1. MgV$_2$O$_4$ (space group I4$_1$/amd): SevenNet-0 (machine-learned potential) volume 11.2 Å^3/atom [expt.: MgV2O4 (Fd-3m): volume = 10.66 Å³/atom (diffraction)]
2. ZnPb$_4$Se$_5$ (space group R-3m): hybrid DFT (HSE06) volume 27.0 Å^3/atom
3. In2Sc3Ga2N7 (space group I4mm): DFT (r2SCAN) volume 11.4 Å^3/atom
4. Nb$_3$Co$_3$Al$_2$ (space group R32): DFT (PBEsol) volume 13.9 Å^3/atom
5. PtSi$_2$O$_4$ (space group P2$_1$/c), -2% uniaxial deformation along [100]: r²SCAN+rVV10 volume 10.4 Å^3/atom
6. Hf2NiCu3AlGa (space group P3m1), +0.75% biaxial strain in the (0001) plane: DFT (PBEsol) volume 14.8 Å^3/atom
7. InAlP$_2$ (space group P-4m2), at p = 2 GPa: PET-OMAD-S (machine-learned potential) volume 22.2 Å^3/atom
8. C2H12Ga2N2 (space group P21/c), at 8 GPa: r²SCAN+rVV10 volume 7.0 Å^3/atom